Experimentally, ZnY (Pm-3m) has a C44 of 47.3 GPa (single crystal, single-crystal measurement) and a Debye temperature of 307 K (from the elastic constants, on a single crystal). GGA-PBEsol predicts that B2 ZnY has a C44 of 46.73 GPa, a Poisson's ratio (Hill) of 0.277, a longitudinal acoustic velocity (polycrystalline average) of 4.360 km/s, a speed of sound (shear waves, polycrystal) of 2.421 km/s and a Debye temperature derived from elastic moduli of 287.4 K.
DFT-LDA gives ReMo3Se8 (space group Pmm2) a DOS within ~0.4 eV of EF of 0.236 states/eV per atom.
revPBE+D3(BJ) gives natrite (sodium carbonate) (ε_biax = +1.2% in the (100) plane) (remark: doubtful) a harmonic mean of the directional hole effective masses of 2.961 m_0.
GGA-PBE predicts that Ga2Al2N2AsP (space group P2) has a V/N of 16.0 A^3/atom.